First-principles data

GW (G0W0 from r2SCAN) run on (11-20) KLaS2 surface in R-3m, 6.4 Å thick film finished: theoretical smallest direct gap = 4.167 eV
WC run on SrMg2Bi2 in C2/m (remark: doubtful: the gap is so narrow that the bands may be crossed or inverted) finished: theoretical smallest direct gap = 0.054 eV
r2SCAN+rVV10 run on RbKPtTe2 in Imm2 finished: theoretical smallest direct gap = 1.562 eV
HISS run on (110) Cu2SiS3 surface in Cmc21, 5.4 Å thick film finished: theoretical smallest direct gap = 2.873 eV [measured: bulk Cu2SiS3 (Cc): band gap = 2.56 eV (powder)]
r2SCAN+SOC run on (100) FrNaH2 surface in P4/nmm, 9.0 Å thick film finished: theoretical smallest direct gap = 3.099 eV
HISS+SOC run on (100) ordered Sn0.5Ge0.5Te surface in Fdd2, 10.8 Å thick film finished: theoretical smallest direct gap = 0.502 eV
HSE run on (010) Sr2GaSbP surface in P21/m, 8.8 Å thick film finished: theoretical smallest direct gap = 1.233 eV
LDA run on (110) CuBO2 surface in I-42d, 15.2 Å thick film finished: theoretical smallest direct gap = 1.030 eV
HISS+SOC run on (11-20) MgCd2S2Te surface in P3m1, 8.5 Å thick film finished: theoretical smallest direct gap = 2.582 eV
r²SCAN run on (110) Ba3ZnN2O surface in P4/mmm, 5.7 Å thick film finished: theoretical smallest direct gap = 1.038 eV
HISS+SOC run on (010) Ag2HgSiSe3Te surface in Cm, 12.5 Å thick film finished: theoretical smallest direct gap = 1.915 eV
HSE run on CaAg2GeF8 in Cmmm finished: theoretical smallest direct gap = 3.840 eV
optB86b-vdW run on (101) SrBe2N2 surface in I4/mcm, 8.9 Å thick film finished: theoretical smallest direct gap = 1.727 eV
HSEsol run on KLiO in Cmce finished: theoretical smallest direct gap = 3.931 eV
HSE run on (010) SrSnS2 surface in P21/m, 8.3 Å thick film finished: theoretical smallest direct gap = 1.972 eV
r2SCAN+rVV10 run on BiVO4 in Pbcn, (010) surface, 17.8 Å film finished: theoretical smallest direct gap = 2.819 eV